Calculated properties

At the HSEsol level, dilead molybdate (Pb₂MoO₅) (C2/m) shows a computed band gap of 3.74 eV. Experiment gives Pb2MoO5 (C2/m) a band gap of 4.25 eV (single crystal, optical absorption edge). According to HSE06 hybrid DFT, Ca₅Sb₂Te₂ (C2/m) has a computed band gap of 1.06 eV. According to r2SCAN+rVV10, C4O2N10 (P21/c) has a computed band gap of 2.85 eV. According to HSE06 hybrid DFT, Ga₄CdAs₄S (R3m) has a computed band gap of 1.24 eV. According to r2SCAN+rVV10, Ca2AlNbO6 (P21/c) has a computed band gap of 4.04 eV. At the HSE06 hybrid DFT level, La2Ga2Se (R-3m) shows a computed band gap of 0.00 eV. According to r2SCAN meta-GGA, the lutetium cobalt oxide Lu₂Co₂O₇ (Fd3̄m) has a computed band gap of 0.59 eV. At the r2SCAN meta-GGA level, the Ca-Pt-Zn compound CaPtZn (Cmcm) shows a computed band gap of 0.00 eV.